Calculated properties

Crystal & Symmetry & Case & measured & Functional & Remark & Result \\
\hline
InGaAlAs$_{3}$ & No. 44 & Se substituting for As (next to 2 Al and 2 In), 16.7% Se & - & rev-vdW-DF2 & - & calculated energy separation between the highest filled and lowest empty states 0.000 eV \\
Li$_{2}$HfF$_{6}$ & No. 162 & (10$\bar{1}$0) surface plane, 4.3 Å film & - & DFT (PBE) & doubtful: it includes the strain energy of another functional's geometry & surface energy per unit area 0.3 J/m2 \\
Bi$_{2}$Sb$_{4}$Se$_{2}$Te$_{7}$ & No. 1 & Hf substituting for Bi (next to 2 Se and 4 Te), 1 in 4 & - & rev-vdW-DF2 & doubtful: it includes the strain energy of another functional's geometry & substitution energy E$_{sub}$ -1.5 eV \\
KI & Fm-3m & (001) surface, 10.5 Å film & KI (Fm-3m): electron affinity 1.1 eV & SCAN & - & conduction band minimum below the vacuum level 1.2 eV \\
InGaSb2 & P3m1 & (11-20) surface, 8.9 Å film & - & DFT (PBEsol) & - & surface energy per unit area 0.4 J/m2 \\
LaGe2TaO8 & I-4m2 & - & - & SevenNet-l3i5 (machine-learned potential) & - & Hill shear modulus 58.39 GPa; Young's modulus (Voigt–Reuss–Hill average) 156.4 GPa; C$_{11}$ 274.8 GPa; C$_{12}$ 60.57 GPa; C$_{13}$ 112.9 GPa; C$_{33}$ 372.8 GPa \\
beta-Ag$_{2}$Te & No. 14 & (010) surface plane, 6.6 Å film & bulk Ag2Te (P21/c): band gap 0.06 eV & r2SCAN+D4 & - & calculated VBM–CBM gap 0.7 eV \\
CuSbPCl & No. 156 & - & - & DFT-LDA & - & atomic volume 20 Å³ per atom \\
rhombohedral MoS$_{2}$ & - & isolated sheet, 2 layers & MoS2 (2H monolayer, P63/mmc): ionisation energy 6.02 eV (monolayer, UPS) & HSE06 hybrid DFT & doubtful & IP 5.8 eV \\
SiGe$_{3}$ & No. 156 & (11$\bar{2}$0) surface plane, 8.0 Å film, hydrogen-capped & - & DFT (PBE) & - & nucleus-to-nucleus film thickness excluding hydrogen atoms 6.006 Å; closest contact distance among atoms other than hydrogen 2.414 Å \\
TiCoGe & No. 157 & - & - & DFT (PBE) & - & net magnetic moment μ 0.1 μB per atom \\
Ba$_{2}$FeNbO$_{6}$ & No. 123 & F substituting for O (next to 2 Fe), 16.7% F & - & DFT-LDA & not the ground state & density of states within about 0.4 eV of the Fermi energy 0.308 states/eV per atom; spin polarisation near the Fermi level -57.16 %; total spin magnetic moment of the cell 3.822 Bohr magnetons; maximum site-projected spin moment 3.189 Bohr magnetons \\
AgSc$_{2}$NaO$_{4}$ & C2/m & (010) surface, 8.0-Å-thick slab & - & DFT-LDA & doubtful: it includes the strain energy of another functional's geometry & surface energy per unit area 1.4 J/m2 \\
In$_{2}$CO & No. 160 & P substituting for O, 1 in 7 & - & DFT-LDA & - & density of states within about 0.4 eV of the Fermi energy 0.177 states/eV per atom \\
Hf$_{3}$GeO$_{8}$ & No. 215 & - & - & DFT (PBE) & - & a-axis lattice constant 5.060 Å \\
PtNiGeSi & P21 & (100) surface, 9.7 Å film & - & r2SCAN meta-GGA & - & density of states within about 0.2 eV of the Fermi energy 0.446 states/eV per atom \\